DFT results

OFR2 predicts that pseudo-hollandite Cr₅TlSe₈ (remark: in its own antiferromagnetic order) has a magnetization M of 0.00 μB per atom.
PBEsol gives diamond-cubic germanium a longitudinal acoustic velocity (vL) of 5.00 km s⁻¹, a transverse sound velocity vt of 3.03 km s⁻¹ and a TD of 349 K. When it is measured, the longitudinal speed of sound is 5.32 km/s, the transverse speed of sound is 3.18 km/s (298 K, quasi-isotropic) and the Debye temperature is 378 K (diamond, 0 K).
r2SCAN gives orthorhombic Cu₃Bi₆S₁₀I [Pnma] a lattice parameter a of 17.615 angstrom, a b-axis lattice constant of 4.001 angstrom and a length of lattice vector c of 27.487 angstrom. In experiments on it, a = 17.476, b = 4.008, c = 27.391 Å (296 K, diffraction, on the paper's own axes).
SCAN predicts that β-HfB₂O₅ has an isotropic modulus of rigidity of 154 GPa, a polycrystalline elastic modulus E of 383 GPa, a ν_iso of 0.246, an elastic modulus C11 of 441 GPa, an elastic modulus C12 of 153 GPa and an elastic modulus C13 of 121 GPa.
PBE0 predicts that orthorhombic Ni₁₂LaB₆ [Cmc2₁] has a lattice parameter a of 9.518 angstrom, a b-axis lattice constant of 7.348 angstrom and a length of lattice vector c of 10.967 angstrom. As measured, it has a = 9.598, b = 7.414, c = 11.075 Å (diffraction, on the paper's own axes).
rVV10 gives C15 Bi₂Rb a cell volume per atom of 38.0 A^3/atom.
HSE06+D3 predicts that CsNbB2O6 [Pmn21] has a cell volume per atom of 14.4 A^3/atom. Measurements on it find a volume of 14.58 Å³/atom (diffraction).
r2SCAN+rVV10 predicts that gamma-nickel orthosilicate has a formation enthalpy of -2.01 eV/atom. When it is measured, the formation enthalpy is -1390 kJ/mol (powder, 298.15 K).
r2SCAN predicts that orthorhombic ZnTmCsTe₃ [Cmcm] has a cell volume per atom of 36.2 A^3/atom. As measured, it has a volume of 34.86 Å³/atom (153 K, diffraction).
RPA gives Ni2TiSn [Fm-3m] (on the r2SCAN structure) (remark: from hcp Ti and white Sn) a formation enthalpy of -0.48 eV/atom. In experiments on it, the formation enthalpy is -187 kJ/mol (298 K, direct reaction calorimetry).
MS2 gives calcium magnesium orthosilicate olivine a cell volume per atom of 12.1 A^3/atom. When it is measured, the volume is 12.24 Å³/atom (diffraction).
PBE0 gives inverse spinel nickel ferrite [Imma] a formation enthalpy of -1.73 eV/atom. In experiments on NiFe2O4 (trevorite, Fd-3m), the formation enthalpy is -1070.5 kJ/mol, or -1.585 eV/atom (298 K).
G0W0@r2SCAN predicts that rock-salt strontium selenide (on the r2SCAN+rVV10 structure) has a calculated minimum direct band gap of 4.62 eV. Experiment gives it a smallest direct gap of 4.47 eV (NaCl structure, 2 K, at X).
AM05 predicts that cubic V₄AlS₈ [F4̄3m] has a lattice parameter a of 9.521 angstrom. As measured, V4AlS8 (F-43m) has a = 9.688 Å (single crystal, single-crystal X-ray diffraction).
revPBE+D3 predicts that tetragonal AlInP₂ [I4̄2d] has a cell volume per atom of 22.4 A^3/atom.
r2SCAN+rVV10 gives chalcopyrite silver aluminum selenide [I4̄2d] a lattice parameter a of 5.978 angstrom and a length of lattice vector c of 10.867 angstrom. Experiment gives it a = 5.96, c = 10.76 Å (chalcopyrite, 298 K).
r2SCANh gives B20 iron germanide [P2₁3] (remark: in its own antiferromagnetic order) a magnetization M of 0.00 μB per atom. As measured, it has a saturation moment per atom of 0.5 μB (cubic B20).
revPBE gives cubic SnMnCo₂ [Fm3̄m] a magnetization M of 1.26 μB per atom. As measured, SnMnCo2 (Fm-3m) has a saturation moment per atom of 1.27 μB (saturation magnetisation).
rev-vdW-DF2 gives cubic potassium tantalate a cell volume per atom of 12.8 A^3/atom. Measurements on it find a volume of 12.69 Å³/atom (298 K, diffraction).
rev-vdW-DF2 predicts that karelianite (vanadium sesquioxide) has a formation enthalpy of -2.45 eV/atom. Experimentally, it has a formation enthalpy of -2.51 eV/atom (298 K).
SCAN predicts that gamma'-molybdenum monocarbide [P6₃/mmc] has a cell volume per atom of 10.4 A^3/atom.
HSE06 predicts that LuN [Fm-3m] has a lattice parameter a of 4.758 angstrom. In the lab, it shows a = 4.76 Å.
PBE predicts that rock-salt cobalt(II) oxide has a formation enthalpy of -0.61 eV/atom. As measured, it has a formation enthalpy of -237.9 kJ/mol (cubic, 298.15 K).
revPBE predicts that Ca4Al6WO16 [I-43m] has a bulk modulus B of 78 GPa. In the lab, Ca4Al6WO16 (sodalite type) shows a bulk modulus of 59 GPa.
r2SCANh predicts that L12 ScPt3 [Pm-3m] has a lattice parameter a of 3.969 angstrom. Experiment gives it a = 3.958 Å (ordered Cu3Au type).
r2SCAN+rVV10 gives L21 GaTiNi₂ a magnetization M of 0.00 μB per atom.
RPBE gives orthorhombic InBiBa₂Se₅ [Cmc2₁] a lattice parameter a of 4.412 angstrom, a b-axis lattice constant of 19.764 angstrom and a length of lattice vector c of 13.668 angstrom. As measured, it has a = 4.328, b = 19.117, c = 13.181 Å (293 K, diffraction, on the paper's own axes).
B3LYP gives rock-salt lanthanum monotelluride an elastic modulus C33 of 127 GPa, an elastic modulus C44 of 8.2 GPa and an elastic modulus C66 of 8.2 GPa.
HSE06+D3 gives orthorhombic SrBi₂Nb₂O₉ (strontium bismuth niobate) [Cmc2₁] a highest phonon frequency as q → 0 including the nonanalytic term of 928 cm^-1.
PBE+D3 gives GdPdBi [F-43m] a lattice parameter a of 6.680 angstrom. Measurements on it find a = 6.691 Å (300 K, powder X-ray diffraction).
HSE06 predicts that BeAl2O4 [Pnma] has an elastic modulus C33 of 533 GPa, an elastic modulus C44 of 149 GPa and an elastic modulus C66 of 147 GPa.
HSE06 predicts that orthorhombic Bi₂Sr₂O₅ [Pnma] (on the r2SCAN structure) has a calculated band-gap energy of 3.20 eV.